DFT results

Formula, Space group, Case, expt., Functional, Remark, Result
KSiO₂H, Cmcm, -, -, B3PW91, -, computed smallest direct gap 6.440 eV
AlCdMnAgO₄, I4̄, -, -, PBEsol+U, -, volume 13.6 Å³ per atom
Al4PAs3, Pmm2, -3% uniaxial strain along [001], -, HSE06, -, computed smallest direct gap 1.859 eV
Fe3Ir4Ga, P4/mmm, -, -, SevenNet-0 (machine-learned potential), doubtful: it relaxed to a cell whose proportions differ from the given one's by over 8%, volume 13.7 Å³ per atom
ZrS, P4/nmm, "(110) in-plane biaxial strain of +1.6%, no out-of-plane cell relaxation", -, HSE12s, -, density of states within about 0.2 eV of the Fermi level 0.581 states/eV per atom
Ge₁₁C₅, P3m1, -, -, r²SCAN, -, density 5.141 g/cm³; mean distance to the nearest neighbour 2.081 Å; lattice constant a 3.683 Å; lattice constant c 23.61 Å; mean distance from the C site to its 4 nearest neighbours 2.076 Å
AgCa₃Sr, Pm3̄m, -, -, BEEF-vdW, -, formation energy -0.08 eV per atom
cubic double perovskite TaAlSr₂O₆, -, -, -, HSE06, -, computed band gap 5.21 eV
Be4CdZn3Se8, P3m1, -, -, GGA-PBEsol, -, static dielectric constant 9.1
Zn₂SbN₃, Cmc2₁, lattice fixed to that of Zn₂PN₃, -, GGA-PBEsol, without LO-TO splitting, highest zone-center phonon 849 cm⁻¹
Ta₂S₅, C2/c, -, -, r2SCAN+D3(BJ)-ATM, -, volume 21.2 Å³ per atom
Ge₃Si₂C, I4̄m2, -, -, GGA-PBEsol, -, lowest optical phonon at the zone centre (negative if imaginary) 86.19 cm⁻¹
NiCu3, Pmmm, -, -, MS-B86bl, -, formation energy 0.03 eV per atom
CdTe, -, +3% [001]/[110] shear strain, -, HSE06, -, mean distance to the nearest neighbour 2.833 Å; shortest distance from Te to its first shell of neighbours 2.833 Å; longest distance from Te to its first shell of neighbours 2.852 Å
AuPtPdTi, I4̄m2, -, -, r²SCAN, -, volume 15.5 Å³ per atom
NiRu₂W, I4/mmm, -, -, r2SCAN+SOC, -, computed band gap 0.00 eV
CaMgGe₂P₄, I4̄, -, -, GGA-PBEsol, -, formation energy -0.37 eV per atom
anti-NiAs-type NbN, -, +1.6% axial strain in the [0001] direction, unstrained NbN (phase not stated): resistivity 58 μΩ cm, r²SCAN, -, phonon-limited resistivity at 300 K 20.6 μΩ cm
β-ZrSi, Cmcm, -, -, r²SCAN, without LO-TO splitting, highest zone-center phonon 400 cm⁻¹
SnPbSSe, C2/m, -, -, HSE06, -, computed smallest direct gap 0.253 eV
Ti3AgN2, P63/mmc, -, -, HSE06, "doubtful: the average over energy may be far from the value at the Fermi level itself, and can even change the other way", density of states within about 0.4 eV of the Fermi level 0.453 states/eV per atom
InS, Pnnm, -, volume 23.29 Å³/atom (diffraction), PET-OMAD-S (machine-learned potential), -, volume 23.1 Å³ per atom
Al₄Ga₂N₅P, P3m1, +0.75% equibiaxial strain in (112̄0), -, HSE06, -, volume 12.1 Å³ per atom
OsNbSb, F4̄3m, -, -, MACE-MPA-0 (machine-learned potential), without LO-TO splitting, highest zone-center phonon 183 cm⁻¹
Y3AsTe2, P-3m1, -, -, PET-OMat-S (machine-learned potential), -, lowest optical phonon at the zone centre (negative if imaginary) 80.56 cm⁻¹
Cu₂NbTi, P4/mmm, -, -, r²SCAN, -, density 7.750 g/cm³; mean distance to the nearest neighbour 2.712 Å; lattice constant a 3.835 Å; lattice constant c 3.901 Å; mean distance from the Cu site to its 12 nearest neighbours 2.728 Å
Zn₆AuPdIr₄, I4/mmm, +1% axial strain in the [001] direction, -, PET-MAD-S 1.6 (machine-learned potential), without LO-TO splitting, highest zone-center phonon 230 cm⁻¹
FeS, P4/nmm, -1% axial strain in the [100] direction, -, r²SCAN, -, density of states within about 0.2 eV of the Fermi level 0.452 states/eV per atom; mean Fermi velocity 3.544 10⁵ m/s
SnTiBa₂O₆, Fm3̄m, -, -, LDA, -, computed smallest direct gap 3.229 eV
Lu3C2, P-3m1, -, -, r2SCAN+SOC, -, volume 18.9 Å³ per atom
AgLa₂Ba, P4mm, -, -, PET-MAD-S 1.6 (machine-learned potential), -, shear modulus (Hill average) 12.27 GPa; Young's modulus (Hill average) 31.49 GPa; elastic constant C11 45.86 GPa; elastic constant C12 16.20 GPa; elastic constant C13 17.17 GPa; elastic constant C33 29.29 GPa
C₂FNO, P1̄, -, -, r2SCAN+D3(BJ)-ATM, doubtful, electron effective mass 4.21 electron masses